{"compound": "GaSc₃N₄", "space_group": "P4/mmm", "method": "PBE", "volume per atom [Å³ per atom]": 11}
{"compound": "SnGeSi₂O₈", "space_group": "Immm", "system": "ε_[100] = -1%, uniaxial", "method": "LAK", "volume per atom [Å³ per atom]": 9}
{"compound": "Ba₂SrV₂O₈", "space_group": "R3m", "method": "PBE+U", "volume per atom [Å³ per atom]": 16}
{"compound": "NaCl-type MoN", "method": "PBEsol", "volume per atom [Å³ per atom]": 10, "experiment": "MoN (P63mc): volume = 10.01 Å³/atom (diffraction)"}
{"compound": "B2 CsCl", "method": "PBEsol", "volume per atom [Å³ per atom]": 34, "experiment": "volume = 35.04 Å³/atom (diffraction)"}
{"compound": "In2Al2Sb3As", "space_group": "R3m", "method": "PBE", "volume per atom [Å³ per atom]": 31}
{"compound": "8H-SiC", "space_group": "P6₃mc", "system": "ε_[112̄0] = -1.5%, uniaxial", "method": "MACE-MPA-0+D3(BJ) (machine-learned potential)", "volume per atom [Å³ per atom]": 10, "experiment": "unstrained SiC (8-layer polytype, P63mc): volume = 10.34 Å³/atom (diffraction)"}
{"compound": "Cd₅STe₄", "space_group": "R3m", "method": "MACE-MPA-0 (machine-learned potential)", "volume per atom [Å³ per atom]": 35}
{"compound": "GeSi₄", "space_group": "Cm", "method": "GFN1-xTB (tight binding)", "volume per atom [Å³ per atom]": 22}
{"compound": "HfSiO₄", "space_group": "P6̄m2", "method": "r2SCAN+rVV10", "volume per atom [Å³ per atom]": 23, "experiment": "HfSiO4 (I41/amd): volume = 10.73 Å³/atom (diffraction)"}
{"compound": "layered LiTiO₂", "system": "ε_[11̄00] = -0.8%, uniaxial", "method": "PET-MAD-S 1.6 (machine-learned potential)", "volume per atom [Å³ per atom]": 9}
{"compound": "Co₂PdSi₆", "space_group": "P3̄m1", "method": "PET-OMat-S (machine-learned potential)", "volume per atom [Å³ per atom]": 14}
{"compound": "Co₃NiSi₈", "space_group": "R3̄m", "system": "(0001)-plane biaxial strain: +1%", "method": "GFN1-xTB (tight binding)", "volume per atom [Å³ per atom]": 14}
{"compound": "rock-salt HfN", "space_group": "Fm-3m", "method": "r2SCAN", "volume per atom [Å³ per atom]": 11, "experiment": "volume = 11.53 Å³/atom (diffraction)"}
{"compound": "SnSi3O8", "space_group": "C2/m", "system": "-1% uniaxial strain along [010]", "method": "PBE", "volume per atom [Å³ per atom]": 9}
{"compound": "CsCl-type AuLi", "method": "r2SCAN", "volume per atom [Å³ per atom]": 15}